Simulation summary

formula; space group; case; functional; remark; result; expt.
CdMnS2(100) surface; Pmn2_1; slab thickness = 4.1 Å; PBE; -; ionization energy 5.10 eV; -
2-manganese tetraphosphide(010) surface; -; slab thickness = 10.8 Å; PBE; doubtful; "average distance from each atom to its closest neighbor 2.204 Å; z_max − z_min of the slab's atomic positions 9.092 Å; closest atom–atom distance 2.131 Å"; -
γ-tin(II) fluoride(001) surface; P4_12_12; slab thickness = 12.4 Å; LDA; -; conduction band minimum below the vacuum level 2.62 eV; -
ordered In0.5Al0.5P(010) surface; Pmc2_1; slab thickness = 6.9 Å; PET-OMat-S+D3(BJ) (machine-learned potential); -; specific surface energy 0.81 J/m2; -
Cd3CoSeS3; Amm2; -; PBE; -; "maximum site-projected spin moment 2.355 μB; mixing energy relative to Cd3CoS4 and Cd3CoSe4 in the Amm2 structure 19.08 meV atom⁻¹"; -
aluminum arsenide (AlAs); -; (110) surface slab, around 8 angstroms thick, outermost arsenic swapped out for phosphorus; r2SCAN; -; ionization energy 5.81 eV; -
gallium(III) arsenide (GaAs); -; (110) facet, slab thickness = 8.0 Å; HSE03; -; ionization energy 5.27 eV; ionisation energy = 5.47 eV ((110) face)
Ti2Pt3Se10; P-3m1; Al_{Pt} defect (site 1 of 2), x_Al = 16.7%; PBE+D3(BJ); -; "unit cell dimension a 3.657 Å; unit cell dimension c 26.65 Å; mean dopant-site bond length (CN = 6) 2.552 Å; relative change in mean atomic volume 0.053 %"; -
cubic perovskite STO; -; V_{O}[0] defect, 40-site supercell; PBE; doubtful: the moment doesn't fit the electron count, so bands are partly filled on this k-mesh; "net μ_spin per cell 1.244 μB; maximum site-projected spin moment 0.139 μB"; -
RuCuAl2(110) surface; P4/mmm; slab thickness = 4.3 Å; MACE-MPA-0 (machine-learned potential); -; specific surface energy 1.66 J/m2; -
ScZn2Te3H; P-6m2; (11-20) surface, 3.9 Å film; SevenNet-l3i5 (machine-learned potential); -; specific surface energy -0.10 J/m2; -
Al3PAs2; P3m1; -; MACE-MPA-0+D3(BJ) (machine-learned potential); -; cell volume per atom 21.8 Å3/atom; -
GaAl2N3; P6_3mc; Si_{Ga} defect, x_Si = 25%; PBE+D2; doubtful; "net μ_spin per cell 0.168 μB; maximum site-projected spin moment 0.021 μB"; -
HfSnSi2O8; I-4m2; -; LAK; doubtful: it includes the strain energy of another functional's geometry; E_form -2.97 eV atom⁻¹; -
NbSi2C3; I-4m2; Ta_{Nb} defect, substituted fraction x = 1/5; PBE; -; mean density of states in a window of roughly ±0.4 eV centred on EF 0.370 states/eV per atom; -
TiMoSe4; P-6m2; -; r²SCAN+rVV10; -; mean density of states in a window of roughly ±0.4 eV centred on EF 0.230 states/eV per atom; -
SnGeSSe; Pm; neutral S vacancy (next to 1 Ge and 2 Sn), 32-atom cell; r²SCAN+rVV10; -; "mean outward displacement of first-shell atoms from the defect site -0.331 Å; maximum atomic displacement in the host lattice 0.371 Å"; -
ordered Ge0.5Si2.5N4; I-4; V_{Si}[0] defect (site 1 of 2), 28-site supercell; r2SCAN; -; "net μ_spin per cell 4 μB; maximum site-projected spin moment 0.541 μB"; -
Ni2ZnCu(110) surface; Fm-3m; slab thickness = 4.0 Å; LDA; doubtful; mean density of states in a window of roughly ±0.2 eV centred on EF 0.893 states/eV per atom; -
Sc2GaAlO6; R3; neutral Sc vacancy (site 2 of 2), 40-atom cell; r2SCAN; -; "net μ_spin per cell 3 μB; maximum site-projected spin moment 0.594 μB"; -
gallium(III) phosphide (GaP); -; (110) facet, slab thickness = 15.4 Å; MS2; -; calculated VBM–CBM gap 1.32 eV; bulk GaP (zincblende, F-43m): band gap = 2.25 eV (300 K)
Ti2Ru2IrRhAl2; I4mm; -; r²SCAN+rVV10; -; mean density of states in a window of roughly ±0.4 eV centred on EF 0.258 states/eV per atom; -
hafnia (HfO2); -; (001) surface slab, around 10 angstroms thick, outermost oxygen swapped out for selenium; r2SCAN; -; calculated minimum direct energy gap 2.573 eV; -
VWN2; Imm2; Nb_{V} defect, substituted fraction x = 1/8; r2SCAN; -; ΔE_sub 0.52 eV; -
ordered W0.5Mo0.5Si2; -; (100) surface slab, ~8 Å thick ({001} of the parent tetragonal lattice), outermost Si replaced by As; WC; -; workfunction 4.72 eV; -
B3 magnesium selenide(110) surface; -; slab thickness = 12.6 Å; PBE+D3(BJ); -; ionization energy 6.24 eV; -
PtCuAl4(11-20) surface; R-3m; slab thickness = 6.2 Å; PBEsol; doubtful; mean density of states in a window of roughly ±0.2 eV centred on EF 0.421 states/eV per atom; -
Y2ScAlN4; R3m; -; PET-OMAD-S (machine-learned potential); -; stiffness matrix element C44 117.1 GPa; -
elemental silver (Ag); -; (111) facet, slab thickness = 4.7 Å; PBEsol; -; specific surface energy 1.00 J/m2; Ag (Fm-3m): mean surface energy = 1.14 J/m² (crystal-vapour)
KFe2S3(110) surface; Cmcm; slab thickness = 20.0 Å; PBEsol; doubtful; mean density of states in a window of roughly ±0.2 eV centred on EF 0.574 states/eV per atom; -
TiPtSe4; P-3m1; As_{Se} defect (next to 3 Ti), substituted fraction x = 1/16; GFN1-xTB (tight binding); doubtful: it relaxed to a cell whose proportions differ from the given one's by over 8%; mean density of states in a window of roughly ±0.4 eV centred on EF 0.937 states/eV per atom; -
ScNbSi2(100) surface; Pmn2_1; slab thickness = 3.7 Å; PBE; -; specific surface energy 1.76 J/m2; -